Calculated properties

WC predicts that fcc aluminium ((001) in-plane biaxial strain of -1%) has a calculated energy band gap of 0.0 eV. Measurements on unstrained Al (Fm-3m) find a band gap of 0 eV (a metal, no gap).
PBE gives Dy3Fe12Pd8Si6 (Fm-3m) a lattice constant a of 11.96 angstrom.
SevenNet-0 (machine-learned potential) gives GdRu2Ge2 (I4/mmm) (-0.5% biaxial strain in the (001) plane) a mean atomic volume of 18 Å3/atom.
r2SCAN+D3(BJ) predicts that GaSb (P63mc) (on the lattice of InSb) has a stiffness matrix element C44 of 23.14 GPa, a ν (Hill average) of 0.022, a polycrystalline longitudinal elastic wave velocity vl of 3.386 km/s, a polycrystalline transverse sound velocity of 2.367 km/s and an elastic Debye temperature θD of 234.8 K. Measurements on unstrained GaSb (F-43m) find a Poisson's ratio of 0.248 (isotropic average of measured elastic constants), a longitudinal speed of sound of 4.26 km/s (298 K) and a transverse speed of sound of 2.52 km/s. Measurements on unstrained GaSb (sphalerite, F-43m) find a Debye temperature of 265.5 K (from elastic constants, from elastic moduli, at 0 K).